With PBEsol, we obtain for Ac2SeSBr2 (space group P-4m2) an atomic volume of 31.8 A^3/atom. Calculations on ordered Ta₀.₅Nb₀.₅V₂ (space group F4̄3m) with HSE06 yield a calculated energy gap of 0.00 eV. With LDA, we obtain for MnPdCuGe₂ (space group I4̄m2) a net magnetic moment μ of 0.67 μB/atom. Calculations on Al₃Ga₅C₂O₈ (space group P1) with vdW-DF2 yield an atomic volume of 14.1 A^3/atom. With PBEsol, we obtain for HfIrCu (space group Cmcm) an elastic-constant Debye temperature TD of 289.3 K. Calculations on YHBr₂ (space group P6₃/mmc) with rVV10 yield a second-order elastic constant C13 of 10.02 GPa, a second-order elastic constant C33 of 35.69 GPa, a second-order elastic constant C44 of 7.82 GPa and a Poisson's ratio (Hill) of 0.258. Calculations on Al₂NP (space group Pmn2₁) (under biaxial strain of +1.5% in the (001) plane) with PBEsol (remark: doubtful: the gap is so narrow that the bands may be crossed or inverted) yield a calculated energy gap of 0.12 eV. Calculations on RuAl3 (space group C2/c) with HISS yield a calculated energy gap of 0.00 eV. Calculations on Ag₂TlBiCl₆ (space group R3) (under biaxial strain of +3% in the (0001) plane) with r2SCAN yield a low-frequency dielectric constant of 14.6. Calculations on Si₅C₃ (space group R3m) (uniaxial strain ∥ [0001]: +2%) with Tersoff (force field) (remark: without LO-TO splitting) yield a maximum zone-center phonon frequency (no LO-TO splitting) of 1143 1/cm. Calculations on Mg4ZnSe5 (space group R3m) (at 1.5 GPa) with HISS yield a calculated direct gap Eg,dir of 3.578 eV. Calculations on MgPbSSe (space group C2/m) with HISS yield an elastic-constant Debye temperature TD of 255.4 K. Calculations on Co2NiRu5 (space group I4/mmm) with r2SCAN yield an atomic volume of 12.5 A^3/atom. With r2SCAN+D3(BJ), we obtain for CoAsO₄ (space group C2/m) an atomic volume of 10.3 A^3/atom. In the lab, unstrained Sn (I41/amd) shows a band gap of 0 eV (a metal, no gap). With PBEsol, we obtain for β-Sn (space group I41/amd) (+1% biaxial strain in the (110) plane) a calculated energy gap of 0.00 eV. With v2-sregTM, we obtain for InAl₅P₆ (space group R3) a directionally averaged hole effective mass (harmonic mean) of 0.440 mₑ. Calculations on ordered TiS₁.₇₅Te₀.₂₅ (space group R3m) with r2SCAN yield a calculated direct gap Eg,dir of 0.179 eV. Calculations on In₂Te (space group Cmcm) (under biaxial strain of +1% in the (100) plane) with HISS+SOC yield a calculated energy gap of 0.00 eV. Calculations on BaCd₂O₃ (space group P3̄m1) with r2SCAN yield a mean nearest-neighbour distance of 2.454 angstrom, a lattice parameter along the a axis of 3.552 angstrom, a c-axis length of 8.449 angstrom and an average nearest-neighbor distance at the 6-coordinate Ba site of 2.643 angstrom. Calculations on ScRhCu2 (space group P4/mmm) with r2SCAN yield a density of states within about 0.2 eV of the Fermi energy of 0.183 states/eV per atom and a ⟨vF⟩ of 5.294 10⁵ m/s. With rVV10, we obtain for AgAuS (space group P2₁/m) (remark: without LO-TO splitting) a maximum zone-center phonon frequency (no LO-TO splitting) of 292 1/cm. With r2SCAN, we obtain for KRbMg₃GeP₄ (space group P2) (uniaxial strain ∥ [001]: +1.2%) a calculated energy gap of 1.19 eV. With PET-MAD-S 1.6 (machine-learned potential), we obtain for Sn2SiGe5 (space group Cm) (+1% biaxial strain in the (001) plane) a lowest optical-branch frequency at the BZ center (negative for an imaginary mode) of 52.36 1/cm. With PBEsol, we obtain for WPtGe (space group P4/nmm) a second-order elastic constant C33 of 208.8 GPa, a second-order elastic constant C44 of 45.74 GPa, an intraband plasma frequency ωp (isotropic average) of 4.464 eV, an intraband plasma frequency ωp (E ∥ ab) of 5.176 eV, a (ρλ)_avg over directions of 12.11 10⁻¹⁶ Ω m² and a ρλ perpendicular to the c-axis of 9.265 10⁻¹⁶ Ω m².